Computed values

## monoclinic CrVO<sub>4</sub> (Cc, No. 9)
r2SCAN+U results
largest atom-resolved magnetic moment: 2.34 μB
μ_0M_s: 0.58 T
energy of the lowest non-ferromagnetic order relative to the ferromagnetic state: 8 meV per magnetic atom
experimental value: CrVO4 (Cmcm): ordered moment = 2.1 μB (powder, for Cr, 4.2 K, low-resolution neutron diffraction)